Simulation summary

Q: What does DFT (r2SCAN) give for Ca2ZrPbO6 (space group C2/m)?
A: The mean atomic volume is 14 Å3/atom.

Task: estimate the DFT (PBEsol) result for Cd2HgSe2Te (space group Imm2).
Answer: mean atomic volume 30 Å3/atom

Q: What does DFT (PBEsol) give for tetragonal PdNiCaGeSi (space group P4/nmm) (SL with (m, n) = (1, 1))?
A: The mean atomic volume is 16 Å3/atom.

Q: What does vdW-DF3-opt1 give for monoclinic CaSrGe2N2 (space group P21/m) (SL with (m, n) = (2, 2))?
A: The mean atomic volume is 17 Å3/atom.

Q: What does WC give for trigonal Zn2CrWN4 (zinc chromium tungsten nitride) (space group P3m1) (SL with (m, n) = (1, 1))?
A: The mean atomic volume is 10 Å3/atom.

Task: estimate the SevenNet-l3i5 (machine-learned potential) result for hexagonal BaAuSi (barium gold silicide) (space group P-6m2).
Answer: mean atomic volume 28 Å3/atom

Task: estimate the MACE-MPA-0 (machine-learned potential) result for Zr3Ta3AlIr (space group R32) (2 + 2 superlattice).
Answer: mean atomic volume 19 Å3/atom

Q: What does DFT (PBEsol) give for cubic Hf-Pt-Co compound HfPtCo4 (space group F-43m)?
A: The mean atomic volume is 12 Å3/atom.

Q: What does DFT (PBEsol) give for L12 Ir3Ti (space group Pm-3m)?
A: The mean atomic volume is 14 Å3/atom.
In the lab, it shows a volume of 14.21 Å³/atom (diffraction).

Q: What does PET-OMat-S (machine-learned potential) give for Rb2SrCaAsP (space group Pmm2) (1 + 1 superlattice)?
A: The mean atomic volume is 37 Å3/atom.

Q: What does hybrid DFT (HSE06) give for orthorhombic Hf2IrPdSi2 (hafnium iridium palladium silicide) (space group Pmc21) (SL with (m, n) = (1, 1))?
A: The mean atomic volume is 16 Å3/atom.

Q: What does r²SCAN+D3(BJ) give for monoclinic AuO (gold oxide) (space group C2/m)?
A: The mean atomic volume is 15 Å3/atom.